{"compound": "CaMn2C2", "space_group": "No. 139", "method": "r2SCAN", "formation enthalpy [eV atom⁻¹]": -0.09}
{"compound": "FeNb3(PO4)6", "space_group": "No. 146", "method": "r²SCAN+U shifted to the HSE06 gap", "direct absorption onset at α = 1 μm⁻¹ [eV]": 4.47, "calculated absorption edge offset above E_g [eV]": 0.04, "direct absorption onset at α = 10 μm⁻¹ [eV]": 4.71, "α at 589 nm (direct transitions only) [per μm]": 0.00, "ideal solar cell efficiency for a 0.5 μm thick absorber with direct absorption only [%]": 0.0}
{"compound": "Zr4CO", "space_group": "No. 30", "method": "r2SCAN", "imaginary dielectric function ε_2 (interband only) at 0.5 eV": 57, "imaginary dielectric function ε_2 (interband only) at 0.75 eV": 42, "imaginary dielectric function ε_2 (interband only) at 1 eV": 29, "imaginary dielectric function ε_2 (interband only) at 1.25 eV": 24, "imaginary dielectric function ε_2 (interband only) at 1.5 eV": 19, "imaginary dielectric function ε_2 (interband only) at 2 eV": 15}
{"compound": "La2GeTe", "space_group": "No. 59", "method": "r²SCAN+rVV10", "formation enthalpy [eV atom⁻¹]": -1.48}
{"compound": "Bi4CoFe3O12", "space_group": "P1", "method": "r2SCAN", "Curie point [K]": 644, "molecular-field ordering temperature [K]": 889, "Curie–Weiss temperature [K]": -869, "bandwidth of the spin-wave dispersion [meV]": 123}
{"compound": "Y3Cu2Si3", "space_group": "No. 63", "method": "r2SCAN", "partial DOS of Y 4d states at E_F per eV and Y atom": 1.04, "partial DOS of Cu 3d states at E_F per eV and Cu atom": 0.10, "partial DOS of Si 3p states at E_F per eV and Si atom": 0.19}
{"compound": "SrCo4Zn8", "space_group": "No. 139", "method": "r2SCAN", "atomic volume [A^3/atom]": 14.6}
{"compound": "Hf(SeO3)2", "space_group": "P21/c", "method": "r2SCAN", "average electron effective mass [m_e]": 1.10}
{"compound": "beta-La2WO6", "space_group": "P212121", "experiment": "La2WO6 (Pmn21): volume 15.04 Å³/atom (298 K, diffraction)", "method": "r2SCAN", "atomic volume [A^3/atom]": 13.9}
{"compound": "barium tin tetrafluoride", "space_group": "No. 63", "method": "r²SCAN shifted to the HSE06 gap", "direct absorption onset at α = 1 μm⁻¹ [eV]": 4.50, "calculated absorption edge offset above E_g [eV]": 0.22, "direct absorption onset at α = 10 μm⁻¹ [eV]": 4.51, "α at 589 nm (direct transitions only) [per μm]": 0.00, "ideal solar cell efficiency for a 0.5 μm thick absorber with direct absorption only [%]": 0.0}
{"compound": "Ca12Ag6In", "space_group": "No. 204", "method": "r2SCAN", "B_0 [GPa]": 29}
{"compound": "Li2ZnSn2", "space_group": "No. 141", "method": "r2SCAN", "real permittivity ε′ at 633 nm": 14, "imaginary part of the dielectric function at 633 nm": 24}